Calculated properties

We ran our DFT code (LDA) on Si(111) with coverages θ_H = 2/3 and θ_Br = 1/3 at strain ε = −1% and found that its energy change upon grafting is -0.268 eV per site, its ionization potential is 5.11 eV and its surface electron affinity is 4.73 eV.
We ran DFT-r2SCAN on CaNi₂Ga [Fm-3m, #225] and found that its volume per atom is 15.0 Å³/atom.
When GaSb, doped with 10^19.26 cm⁻³ Zn, grown at 400 °C with anion share 0.55 and 10^−4 bar of hydrogen, annealed at 350 °C is calculated with our DFT code (r2SCAN), the log10 of the free hole concentration p in cm⁻³ is 19.26, the common logarithm of the solubility per cubic centimeter is 20.55 and the supersaturation of the dopant is -0.573 eV.
When BaY₂Ga₆(10-13) [P6/mmm, #191] is calculated with DFT-PBE, the work function is 3.64 eV.
We ran DFT-PBEsol on TaSiSb [P4/nmm, #129] (compare: mixture) and found that its PBEsol equilibrium volume is 17.88 Å³/atom and its formation energy calculated with the PBEsol functional is -0.387 eV atom⁻¹.
When CeNbSi [P4/nmm] is calculated with DFT-r2SCAN, the net magnetic moment μ is 0.52 Bohr magnetons per atom.
When the dimerized H₃C–Si(O)–Si–NH₂ surface strained by +0.72% is calculated with Quantum ESPRESSO (PBE, equivalent core), the Si 2p core-level shift of the right atom is 0.46 eV.
When a substitutional arsenic impurity at the selenium site in Cu₂ZnSiSe₄ [Pnma, #62] is calculated with the study of a defect (r2SCAN+rVV10, against HSE06's band edges), the defect formation energy at mid-gap under the most favorable growth conditions is 0.39 eV.
When monoclinic Ga₂Se₃ is calculated with HSE06+D3, the volume per atom is 23.8 Å³/atom. When it is measured, the volume is 24.56 Å³/atom (diffraction).
We ran DFT-PBE on KCoS₂ [P4/nmm, #129] and found that its E_form is -0.59 eV atom⁻¹.
We ran DFT-r2SCAN on Ac₂Ru₂Sn₄H [Pm, #6] (no spin) and found that its volume per atom is 24.2 Å³/atom.
We ran DFT-PBE on fcc Rh and found that its calculated density is 12.17 g/cm^3, its energy relative to competing phases is -1 meV/atom, its E_coh per atom is 5.73 eV atom⁻¹ and its density of states at the Fermi level is 1.35 per eV per atom. In the lab, Rh (Fm-3m) shows a density of 12.41 g/cm³ (wrought metal) and a cohesive energy of 5.75 eV per atom (fcc).
We ran r2SCAN+rVV10 on Nb₃Rh₂Bi₂(001) [I4/mmm, #139] and found that its surface energy per unit area is 0.21 J m-2.
We ran DFT-r2SCAN on Na₉Li₁₉Si₇O₂₈ [P1, #1] and found that its theoretical band gap Eg is 4.39 eV.
When KMnO₄ [I-42m, #121] is calculated with DFT-r2SCAN, the E_form is -1.54 eV atom⁻¹. As measured, KMnO4 (Pnma) has a formation enthalpy of -813.4 kJ/mol (298 K).
When Ca₂H₂S₃ [P-3m1, #164] is calculated with DFT-PBEsol, the net magnetic moment μ is 0.00 Bohr magnetons per atom.
When LaScGe [I4/mmm, #139] is calculated with DFT-r2SCAN, the E_form is -0.83 eV atom⁻¹.
When Sr₂PdO₃(001) [Immm, #71] is calculated with r2SCAN+rVV10, the surface energy per unit area is 0.89 J m-2.
We ran DFT-r2SCAN on Ca₄P₆N₁₂Se [I-43m, #217] and found that its volume per atom is 14.3 Å³/atom.
When NaMoSbO₆ [Ima2, #46] is calculated with r2SCAN+U, the calculated density is 4.07 g/cm^3 and the energy relative to competing phases is 17 meV/atom.
When Ba₄Ag₃F₁₁ [R3m, #160] is calculated with DFT-HSE06, the theoretical smallest direct band-gap energy Eg,dir is 2.73 eV.
We ran PET-MAD on the (11-21) surface of YRhIn [P-62m] and found that its MLIP molecular adsorption energy of N₂ (MLIP-relaxed structures) is -0.48 eV.
We ran r2SCAN+rVV10 on ZrSnSe₃(100) [Pnma, #62] and found that its surface energy per unit area is 0.30 J m-2.
When Cu₂ZnO₄ [I4₁/amd, #141] is calculated with DFT-r2SCAN, the calculated density is 5.57 g/cm^3, the energy relative to competing phases is 36 meV/atom and the E_coh per atom is 3.84 eV atom⁻¹.
We ran our DFT code (PBEsol) on Al2O3: α-Al2O3 with 1 C and 1 N added, and 1 Al and 2 O removed, structure ee35d2 and found that its energy relative to the starting structure is -0.60 eV.
When Zn₂GeSe₄(102) [I-42m, #121] is calculated with r2SCAN+rVV10, the ionization potential (semilocal DFT) is 6.26 eV and the semi-local DFT electron affinity (EA) is 4.27 eV.
We ran r2SCAN+rVV10 on KCuO₂ [Cmcm, #63] and found that its volume per atom is 16.8 Å³/atom. Experiment gives it a volume of 17.39 Å³/atom (diffraction).
We ran DFT-r2SCAN on Heusler MgNi₂Sb and found that its net magnetic moment μ is 0.00 Bohr magnetons per atom.
When Ag₂PdO₂(001) [Immm, #71] is calculated with r2SCAN+rVV10, the valence band maximum below the vacuum level is 4.89 eV.
When Li₂ThBi₂ [P-3m1, #164] is calculated with r2SCAN+rVV10, the volume per atom is 28.2 Å³/atom.
We ran r2SCAN+rVV10 on BaSr₂Pt₃ [Cmcm, #63] and found that its bulk modulus is 54 GPa, its G-modulus is 24 GPa and its E is 62 GPa.
When Hf₇Rh₈Hg₃Cd₂ [P4/mmm, #123] is calculated with r2SCAN+rVV10, the volume per atom is 18.2 Å³/atom.